DFT results

DFT-PBEsol predicts that Mn5Ga [Cmmm] has a lattice parameter a of 3.817 Å, a lattice parameter b of 9.154 Å, a lattice constant c of 3.816 Å, a ρ_calc of 8.578 g cm⁻³ and a nearest-neighbor distance averaged over all atoms of 2.384 Å. r2SCAN+D3(BJ) predicts that Nb2CSTe [Cm] has a lattice parameter a of 5.771 Å, a lattice parameter b of 3.336 Å, a lattice constant c of 9.121 Å, a ρ_calc of 6.761 g cm⁻³, a nearest-neighbor distance averaged over all atoms of 2.406 Å and a mean interatomic distance between sulfur and its 3 nearest neighbouring atoms of 2.494 Å. DFT-r2SCAN gives ScAuAg [I4mm] (under uniaxial strain of +1% in the [110] direction) a lattice parameter a of 3.557 Å, a lattice constant c of 8.779 Å, a ρ_calc of 10.46 g cm⁻³, a nearest-neighbor distance averaged over all atoms of 2.866 Å, a shortest Au nearest-neighbour distance of 2.858 Å and a maximum distance from Au to its first-shell neighbors of 3.008 Å. DFT-r2SCAN gives InSbO3 [R3m] (under 4.5 GPa) a lattice parameter a of 5.907 Å, a lattice constant c of 7.436 Å, a ρ_calc of 6.309 g cm⁻³, a nearest-neighbor distance averaged over all atoms of 2.010 Å, a shortest Sb nearest-neighbour distance of 1.996 Å and a maximum distance from Sb to its first-shell neighbors of 1.996 Å. DFT-r2SCAN predicts that In3GaAlSb5 [R3m] has a lattice parameter a of 4.522 Å, a lattice constant c of 55.48 Å, a ρ_calc of 5.324 g cm⁻³ and a nearest-neighbor distance averaged over all atoms of 2.732 Å. DFT-HSE06 gives Ag2HgGeS3Se [Cm] a lattice parameter a of 8.108 Å, a lattice parameter b of 8.000 Å, a lattice constant c of 7.175 Å, a ρ_calc of 5.711 g cm⁻³, a nearest-neighbor distance averaged over all atoms of 2.376 Å and a β (conventional cell) of 123.9 °. DFT-r2SCAN gives Zr2Pd3Ag [P4mm] a lattice parameter a of 3.478 Å, a lattice constant c of 8.710 Å, a ρ_calc of 9.605 g cm⁻³, a nearest-neighbor distance averaged over all atoms of 2.812 Å and a mean interatomic distance between zirconium and its 10 nearest neighbouring atoms of 2.862 Å. DFT-r2SCAN predicts that orthorhombic BeSiN2 [Pna21] (-1.6% biaxial strain in the (001) plane) has a lattice parameter a of 4.891 Å, a lattice parameter b of 5.650 Å, a lattice constant c of 4.694 Å, a ρ_calc of 3.334 g cm⁻³, a nearest-neighbor distance averaged over all atoms of 1.725 Å and a shortest Be nearest-neighbour distance of 1.734 Å. Experiment gives BeSiN2 (Pna21) a = 2.869, c = 4.668 Å (mean value; basic cell, superstructure ignored, on the paper's own axes). Experiment gives unstrained BeSiN2 (Pna21) a density of 3.24 g/cm³ (298 K, X-ray). DFT-PBEsol gives BaSrCaFeO5 [Imm2] (under 2 GPa) a lattice parameter a of 3.753 Å, a lattice parameter b of 5.742 Å, a lattice constant c of 11.11 Å, a ρ_calc of 5.562 g cm⁻³, a nearest-neighbor distance averaged over all atoms of 2.101 Å and a shortest Ba nearest-neighbour distance of 2.775 Å. DFT-r2SCAN predicts that RbSbO2 [C2/c] has a lattice parameter a of 7.998 Å, a lattice parameter b of 9.012 Å, a lattice constant c of 5.586 Å, a ρ_calc of 4.720 g cm⁻³, a nearest-neighbor distance averaged over all atoms of 2.188 Å and a β (conventional cell) of 123.3 °. DFT-r2SCAN predicts that Cu2Ga3 [P-3m1] (under uniaxial strain of +0.75% in the [0001] direction) has a lattice parameter a of 4.148 Å, a lattice constant c of 5.031 Å, a ρ_calc of 7.449 g cm⁻³, a nearest-neighbor distance averaged over all atoms of 2.477 Å, a shortest Cu nearest-neighbour distance of 2.470 Å and a maximum distance from Cu to its first-shell neighbors of 2.814 Å. DFT-HSE06 predicts that Cs2LiAlCl6 [Fm-3m] (biaxially strained by +0.75% in the (111) plane) has a lattice parameter a of 10.19 Å, a ρ_calc of 3.214 g cm⁻³, a nearest-neighbor distance averaged over all atoms of 2.641 Å, a shortest Al nearest-neighbour distance of 2.355 Å, a maximum distance from Al to its first-shell neighbors of 2.355 Å and a strain perpendicular to the (111) plane of -0.330 %. DFT-r2SCAN gives Sr2ZnAlIn2 [P1] a lattice parameter a of 4.853 Å, a lattice parameter b of 6.283 Å, a lattice constant c of 6.237 Å, a ρ_calc of 5.112 g cm⁻³, a nearest-neighbor distance averaged over all atoms of 2.991 Å and a mean interatomic distance between zinc and its 4 nearest neighbouring atoms of 2.832 Å. r2SCAN+D3(BJ) gives InAlSe2Te [Cm] (biaxially strained by -0.8% in the (001) plane) a lattice parameter a of 6.865 Å, a lattice parameter b of 3.828 Å, a lattice constant c of 9.787 Å, a ρ_calc of 5.518 g cm⁻³, a nearest-neighbor distance averaged over all atoms of 2.598 Å and a shortest Te nearest-neighbour distance of 2.798 Å. r2SCAN+D3(BJ) gives WMoS3Se [P3m1] (+1.2% uniaxial strain along [0001]) a lattice parameter a of 3.200 Å, a lattice constant c of 12.67 Å, a ρ_calc of 6.724 g cm⁻³, a nearest-neighbor distance averaged over all atoms of 2.426 Å, a shortest Se nearest-neighbour distance of 2.520 Å and a maximum distance from Se to its first-shell neighbors of 2.520 Å. DFT-r2SCAN predicts that HfSnO4 [Cmmm] (-4.5% biaxial strain in the (001) plane) has a lattice parameter a of 6.464 Å, a lattice parameter b of 6.512 Å, a lattice constant c of 3.309 Å, a ρ_calc of 8.612 g cm⁻³, a nearest-neighbor distance averaged over all atoms of 1.997 Å and a shortest Sn nearest-neighbour distance of 1.987 Å. DFT-HSE06 predicts that YCrF6 [R-3] (biaxially strained by -3% in the (0001) plane) has a lattice parameter a of 5.588 Å, a ρ_calc of 3.290 g cm⁻³, a nearest-neighbor distance averaged over all atoms of 1.937 Å, a shortest Y nearest-neighbour distance of 2.170 Å and a maximum distance from Y to its first-shell neighbors of 2.170 Å. DFT-r2SCAN predicts that Ta4NbN5 [P-6m2] has a lattice parameter a of 2.939 Å, a lattice constant c of 14.42 Å, a ρ_calc of 13.65 g cm⁻³ and a nearest-neighbor distance averaged over all atoms of 2.223 Å. DFT-r2SCAN predicts that CdHg5S2Se4 [P1] (biaxially strained by -1% in the (001) plane) has a lattice parameter a of 7.375 Å, a lattice parameter b of 7.379 Å, a lattice constant c of 7.502 Å, a ρ_calc of 7.404 g cm⁻³, a nearest-neighbor distance averaged over all atoms of 2.591 Å and a shortest Se nearest-neighbour distance of 2.652 Å. DFT-PBEsol predicts that ScInN2 [R-3m] has a lattice parameter a of 3.237 Å, a lattice constant c of 31.41 Å, a ρ_calc of 6.564 g cm⁻³ and a nearest-neighbor distance averaged over all atoms of 2.268 Å. DFT-HSE06 gives Rb2Ga2SiGe [P-6m2] (biaxially strained by +3% in the (0001) plane) a lattice parameter a of 4.348 Å, a lattice constant c of 11.57 Å, a ρ_calc of 3.604 g cm⁻³, a nearest-neighbor distance averaged over all atoms of 2.948 Å, a shortest Ge nearest-neighbour distance of 2.511 Å and a maximum distance from Ge to its first-shell neighbors of 2.511 Å. DFT-r2SCAN gives Rb2BiSbO4 [C2] a lattice parameter a of 8.073 Å, a lattice parameter b of 8.708 Å, a lattice constant c of 5.793 Å, a ρ_calc of 5.550 g cm⁻³, a nearest-neighbor distance averaged over all atoms of 2.226 Å and a β (conventional cell) of 123.8 °. DFT-r2SCAN gives BaCuZnAs2 [I-4m2] a lattice parameter a of 4.120 Å, a lattice constant c of 12.88 Å, a ρ_calc of 6.319 g cm⁻³ and a nearest-neighbor distance averaged over all atoms of 2.689 Å. DFT-r2SCAN gives CoPt3Si8 [Pm-3m] a lattice parameter a of 5.647 Å, a ρ_calc of 8.011 g cm⁻³ and a nearest-neighbor distance averaged over all atoms of 2.371 Å. DFT-r2SCAN gives Pd2Cl5F3 [Cm] (biaxially strained by -2.4% in the (001) plane) a lattice parameter a of 9.352 Å, a lattice parameter b of 7.537 Å, a lattice constant c of 7.084 Å, a ρ_calc of 3.932 g cm⁻³, a nearest-neighbor distance averaged over all atoms of 2.107 Å and a shortest Pd nearest-neighbour distance of 1.868 Å. r2SCAN+D3(BJ) gives HfTiS6 [Pm] a lattice parameter a of 5.046 Å, a lattice parameter b of 3.500 Å, a lattice constant c of 8.879 Å, a ρ_calc of 4.470 g cm⁻³, a nearest-neighbor distance averaged over all atoms of 2.287 Å and a β (conventional cell) of 97.30 °. r2SCAN+D3(BJ) gives alpha-platinum dioxide [P63mc] (biaxially strained by +1% in the (0001) plane) a lattice parameter a of 3.160 Å, a lattice constant c of 8.207 Å, a ρ_calc of 10.63 g cm⁻³, a nearest-neighbor distance averaged over all atoms of 2.041 Å, a shortest Pt nearest-neighbour distance of 2.041 Å and a maximum distance from Pt to its first-shell neighbors of 2.042 Å. Measurements on unstrained PtO2 (P-3m1) find a density of 10.2 g/cm³. Measurements on unstrained PtO2 (P63mc) find a = 3.1, c = 8.32 Å (powder). DFT-r2SCAN predicts that Cu2HgGeSe2Te2 [Fmm2] (biaxially strained by +0.8% in the (010) plane) has a lattice parameter a of 8.546 Å, a lattice parameter b of 8.465 Å, a lattice constant c of 11.58 Å, a ρ_calc of 6.448 g cm⁻³, a nearest-neighbor distance averaged over all atoms of 2.513 Å and a shortest Te nearest-neighbour distance of 2.565 Å. DFT-r2SCAN predicts that cobalt distannide (CoSn2) [I4/mcm] has a lattice parameter a of 6.306 Å, a lattice constant c of 5.436 Å, a ρ_calc of 9.107 g cm⁻³ and a nearest-neighbor distance averaged over all atoms of 2.715 Å. Measurements on it find a = 6.36 Å (tI12). DFT-r2SCAN gives KInS2 [I-4m2] a lattice parameter a of 3.876 Å, a lattice constant c of 13.91 Å, a ρ_calc of 3.464 g cm⁻³ and a nearest-neighbor distance averaged over all atoms of 2.700 Å. DFT-HSE06 predicts that K2ZnSe2 [Immm] has a lattice parameter a of 3.830 Å, a lattice parameter b of 7.764 Å, a lattice constant c of 9.683 Å, a ρ_calc of 3.478 g cm⁻³, a nearest-neighbor distance averaged over all atoms of 2.903 Å and a mean interatomic distance between zinc and its 4 nearest neighbouring atoms of 2.579 Å. DFT-r2SCAN gives Ir2Ni [P-3m1] a lattice parameter a of 2.680 Å, a lattice constant c of 6.359 Å, a ρ_calc of 18.61 g cm⁻³, a nearest-neighbor distance averaged over all atoms of 2.578 Å and a mean interatomic distance between iridium and its 12 nearest neighbouring atoms of 2.664 Å.